Calculated properties

crystal	symmetry	case	method	result	lab value
MoZr2C2N	P3m1, #156	-	DFT-LDA	DOS near E_F (about ±0.2 eV) 0.371 states/eV per atom	-
FeCoGa2	Pmc21, #26	-	DFT (PBE)	E_form -0.10 eV atom⁻¹	-
LiMnVF6	P42nm	-1.5% biaxial strain in the (110) plane	r2SCAN meta-GGA	V/N 11.2 Å³/atom	unstrained LiMnVF6 (P42nm): volume 11.72 Å³/atom (293 K, diffraction)
wurtzite CuCl	P63mc	-	AM05	lowest optical-branch frequency at the BZ center (negative for an imaginary mode) 31.19 cm-1	-